First-principles data

| Crystal | Symmetry | Theory | Result | experimental value |
|---|---|---|---|---|
| BP2 | Cmc21 | HSE06 | computed band gap Eg 0.82 eV | - |
| RuBe2 | P-62m | PBE | mean atomic volume 10.6 Å³/atom | - |
| ordered TiNI0.5Br0.5 | P2/c | r2SCAN+rVV10 | bulk modulus K 45 GPa | - |
| Fe2SeS3 | Pc | r2SCAN+rVV10 | formation energy per atom -0.49 eV per atom | - |
| Li2RuF6 | P42/mnm | r2SCAN+rVV10 | computed band gap Eg 0.77 eV | - |
| ordered Na0.5Li0.5ReO4 | C2 | r2SCAN | total magnetic moment per atom 0.00 μ_B/atom | - |
| alpha-TiPt | - | PBE | mean atomic volume 15.7 Å³/atom | TiPt (Pm-3m): volume 16.26 Å³/atom (diffraction) |
| Ti3Co2H10 | I4/mmm | r2SCAN | computed band gap Eg 0.00 eV | - |
| CoF3 | Imma | r2SCAN+U | computed band gap Eg 2.24 eV | - |
| LiMgBN2 | I-4m2 | PBE | formation energy per atom -0.93 eV per atom | - |
| Ba2CdTl3 | P3m1 | r2SCAN | computed band gap Eg 0.00 eV | - |
| CsRaBiThO6 | P4/nmm | r2SCAN | total magnetic moment per atom 0.00 μ_B/atom | - |